## WRe3O12 [Pmm2]
rVV10 results
volume: 12.6 A^3/atom

## Hf3ScN4 [Pm-3m]
LDA results
remark: doubtful: it includes the strain energy of another functional's geometry
formation energy per atom: -2.50 eV/atom

## Ba2S3 [I41md], +4.5% uniaxial strain along [001]
WC results
effective mass of electrons: 0.60 m_e

## AlSe, 2D form
r²SCAN results
harmonic average of the effective mass of holes over crystal directions: 0.732 m_e

## fluorite-type LuH2
r²SCAN results
bulk modulus K: 97 GPa

## SnPbSe2 [R-3m], biaxially strained by -3.6% in the (10-10) plane, cell otherwise fixed
PBE results
calculated band gap E_g: 0.00 eV

## HfTiSi2O8 [I-4m2]
mBJ results
calculated band gap E_g: 3.36 eV

## t-HfO2, +1.5% equibiaxial strain in (001)
PET-OMAD-S (machine-learned potential) results
strain energy per atom: 8.418 meV/atom
average in-plane stress (tensile positive): 8.150 GPa

## MgO [Fm-3m], biaxially strained by +3% in the (111) plane, cell otherwise fixed
CHGNet 0.3.0 (machine-learned potential) results
strain energy per atom: 17.10 meV/atom
average in-plane stress (tensile positive): 8.937 GPa

## AlNO4 [P3121]
revPBE results
calculated band gap E_g: 5.68 eV

## Sn [Pm-3m], at 1 GPa
PET-OMAD-S (machine-learned potential) results
volume: 27.2 A^3/atom
measured: Sn (I41/amd) at ambient pressure: volume = 27.06 Å³/atom (298 K, diffraction)

## BaCaSn2O6 [P4mm]
PBE results
formation energy per atom: -2.13 eV/atom

## TiSnS4 [I-4]
PET-OMAD-S (machine-learned potential) results
volume: 25.7 A^3/atom

## Re2Al [I4/mmm]
PBEsol results
in-plane ρ_0 × λ (⊥ c): 11.08 10⁻¹⁶ Ω m²
bulk resistivity × MFP, c direction: 13.62 10⁻¹⁶ Ω m²

## Sn3Ge2 [P4/mbm], +0.5% uniaxial strain along [110]
revTPSS results
calculated band gap E_g: 0.00 eV

## AgY2Zn8In [Pmmm]
PET-MAD-S 1.6 (machine-learned potential) results
volume: 17.8 A^3/atom

## TiAl2 [Fm-3m]
PET-OMat-S (machine-learned potential) results
volume: 19.9 A^3/atom
measured: TiAl2 (Cmmm): volume = 16.09 Å³/atom (diffraction)

## TiVMoN3 [P3m1], at 4.5 GPa
PBE results
a: 2.936 Å
c: 7.512 Å
calculated density: 7.010 g/cm³
mean NN distance: 2.083 Å
shortest V–X distance (X in the first shell): 2.029 Å
longest V bond length in the first coordination shell: 2.103 Å

## wurtzite AlSb [P63mc], +3% shear strain between [1-100] and [0001]
B3LYP results
calculated smallest valence-to-conduction band gap at the same k-point: 2.172 eV
measured: unstrained AlSb (F-43m): smallest direct gap = 2.22 eV (300 K)

## NaLiTaNbO6 [R3]
HSE06@PBE results
calculated smallest valence-to-conduction band gap at the same k-point: 6.200 eV

## Nb2WMo2 [I4/mmm], -4.5% uniaxial strain along [100]
revPBE results
D(E) averaged from about 0.2 eV below to about 0.2 eV above E_F: 0.545 states/eV per atom

## Na2La2Si3O10 [I4/mmm], -1.6% equibiaxial strain in (001)
r²SCAN+D3(BJ) results
calculated band gap E_g: 2.97 eV

## Pd2Ni2GeSi3 [Pm], +0.75% equibiaxial strain in (010)
MACE-MPA-0 (machine-learned potential) results
volume: 13.9 A^3/atom

## WMo2 [P-3m1]
r²SCAN results
volume: 15.7 A^3/atom